When Li2LaPd2 [I4/mmm] is calculated with GGA-PBEsol, the calculated Eg is 0.00 eV. When BaFe2O4 [I-4] is calculated with r2SCAN+U, the highest magnetic moment on any atom is 3.70 μ_B, the saturation magnetic polarisation Js is 0.00 T and the energy of the lowest non-ferromagnetic order relative to the ferromagnetic state is -307 meV per magnetic atom. When BaFe2O4 (Cmc21) is measured, the ordered moment is 4.58 μB (for Fe). We ran r2SCAN+rVV10 on AlF3·H2O [Cm] and found that its mean atomic volume is 9.8 Å³/atom. We ran GGA-PBE on Rb3Ag3As2 [R-3m] and found that its E_f is -0.35 eV/atom. When CaSO4 [R3m] is calculated with HSE, the calculated smallest valence-to-conduction band separation at the same k-point is 8.19 eV. When CaCr2F10 [C2] is calculated with r2SCAN+U, the highest magnetic moment on any atom is 1.56 μ_B, the saturation magnetic polarisation Js is 0.00 T and the energy of the lowest non-ferromagnetic order relative to the ferromagnetic state is -5 meV per magnetic atom. We ran r²SCAN on Ti2AgN [P6_3/mmc] and found that its mean atomic volume is 13.5 Å³/atom. We ran r²SCAN on NaGdSiS4 [P2_12_12_1] and found that its mean atomic volume is 24.4 Å³/atom. We ran GGA-PBE on L10 PtZn and found that its E_f is -0.56 eV/atom. We ran GGA-PBE on perovskite HgMnO3 and found that its shear modulus is 79 GPa and its E is 207 GPa. We ran a Pourbaix diagram (r2SCAN+rVV10, with tabulated energies of ions and oxides) on NaBiSe2 [R-3m] and found that its worst-case fractional loss of atoms except O and H by dissolution or volatilisation at pH 7 for potentials from −0.7 to 0.7 V is 75 %, its Pilling–Bedworth ratio for the O-containing solids formed at the material's least stable point from −0.7 to 0.7 V at pH 7 is 0.0 and its maximum Pourbaix decomposition energy at pH 7 from −0.7 to 0.7 V is 0.64 eV/atom. When CsMg4Bi3 [P4/mmm] is calculated with HSEsol, the mean atomic volume is 32.8 Å³/atom. We ran r2SCAN+U on CaMn6O12 [P-1] and found that its E_f is -2.04 eV/atom. We ran GGA-PBE on Cs2SiF6 [Fm-3m] and found that its ρ is 3.60 g/cm3, its energy relative to competing phases is -82 meV/atom and its cohesive energy is 4.60 eV/atom. We ran GGA-PBE on Zr3Ta2ReSi3 [P4/nmm] and found that its total magnetic moment per atom is 0.00 Bohr magnetons per atom. When matlockite-type BaBrF [P4/nmm] is calculated with an optimally tuned hybrid (PBE-based, with a spin-orbit correction), the calculated difference between the minimum direct gap and the fundamental gap with the optimally tuned hybrid functional is 0.00 eV. We ran r2SCAN+U on K2WCl4 [P4/mmm] and found that its mean atomic volume is 29.9 Å³/atom. We ran r2SCAN+U on Ca3CdCr8O16 [Pmm2] and found that its E_f is -2.53 eV/atom. We ran r²SCAN on LuMnN2 [I-42d] and found that its mean atomic volume is 12.2 Å³/atom. We ran r²SCAN on ordered Ta1.5Nb0.5Ni [F222] and found that its mean atomic volume is 15.5 Å³/atom. When VMnRhGa [I-4m2] is calculated with r²SCAN, the incompressibility is 150 GPa. When NaInSn2 [C222_1] is calculated with r²SCAN, the ρ is 5.16 g/cm3 and the cohesive energy is 2.69 eV/atom. We ran GGA-PBEsol on Tl3TaSe4 [I-43m] and found that its total magnetic moment per atom is 0.00 Bohr magnetons per atom. When LaRhSi [P2_13] is calculated with r²SCAN, the ρ is 6.86 g/cm3, the energy relative to competing phases is -35 meV/atom, the cohesive energy is 5.73 eV/atom and the density of states at the Fermi level is 0.306 per eV per atom.